fcc Co, -1.5% uniaxial strain along [110], other dimensions held by DFT-PBEsol => density of states within about 0.2 eV of the Fermi level 1.127 states/eV per atom, mean Fermi velocity 3.768 10⁵ m/s, spin polarisation near the Fermi level -73.23 %, largest spin moment on one atom 1.603 μB, energy relative to the unstrained cell 3.566 meV/atom, uniaxial stress, positive in tension -7.226 GPa [experiment: Co (cubic close-packed (fcc), nanocrystalline, Fm-3m): ordered moment 1.8 μB (film, 21.6 nm, for Co, 300 K, SQUID magnetometry)]
hexagonal LaAlGe in P-6m2, #187, on the lattice of LaGaGe by DFT-PBE (remark: doubtful) => density of states within about 0.2 eV of the Fermi level 0.218 states/eV per atom
hexagonal AlBNAs in P-6m2, #187 by PET-MAD-S 1.6+D3(BJ) (machine-learned potential) => lowest optical phonon at the zone centre (negative if imaginary) 36.21 cm⁻¹
HAlO2 in Pmmn by PBE+D3(BJ) => bulk modulus 86 GPa [experiment: HAlO2 (Pmn21): bulk modulus 152 GPa (powder, static compression)]
cubic CsPbBr3 in Pm-3m, +0.75% shear strain between [001] and [110] by DFT-PBE => mean distance to the nearest neighbour 3.252 Å, shortest distance from Cs to its first shell of neighbours 4.239 Å, longest distance from Cs to its first shell of neighbours 4.261 Å
cubic Ag2O in Pn-3m, #224, +2.4% shear strain between [001] and [110] by DFT-PBEsol => energy relative to the unstrained cell -0.137 meV/atom, shear stress -0.079 GPa
monoclinic Ga2AlN3 in Cm, #8, +3% uniaxial strain along [100], other dimensions held by HSE06@PBE => computed band gap 3.53 eV [experiment: Ga2AlN3 (alloy, P63mc): band gap 4.09 eV (film, photoluminescence peak)]
cubic Fe3PdN in Pm-3m, #221, +2.4% biaxial strain in the (001) plane, other dimensions held by DFT-PBE => density of states within about 0.2 eV of the Fermi level 0.858 states/eV per atom, spin polarisation near the Fermi level -73.41 %, largest spin moment on one atom 2.717 μB, mean in-plane stress, positive in tension 9.244 GPa
Sn2S3Se in Cm by BLYP+D3(BJ) => hole mass (harmonic mean over directions) 1.052 m_e
Gd2AsO2 in I4/mmm by LAK => density of states within about 0.2 eV of the Fermi level 0.165 states/eV per atom, spin polarisation near the Fermi level -2.67 %, largest spin moment on one atom 6.709 μB
Ga2AlAs3 in Cm, Cm order with 50% unlike pairs by DFT-PBEsol => computed band gap 0.54 eV
trigonal Mg3Sb2 in P-3m1, #164, -2.25% biaxial strain in the (0001) plane by HSEsol => computed band gap 0.73 eV [experiment: unstrained Mg3Sb2 (P-3m1): band gap 0.8 eV]
rhombohedral In2NBr in R3m, #160 by PBE+D3(BJ) => energy of formation -0.09 eV per atom
hexagonal Zr3Si3N8 in P-6, #174 by HSEsol => computed smallest direct gap 3.178 eV
monoclinic ordered W0.5Mo0.5Te2 in Cm, #8, at 4 GPa by GW (G0W0@PBE) => computed smallest direct gap 1.116 eV
B2 AgCd by PET-OMat-S (machine-learned potential) => volume 19.5 Å³ per atom [experiment: volume 18.46 Å³/atom (diffraction)]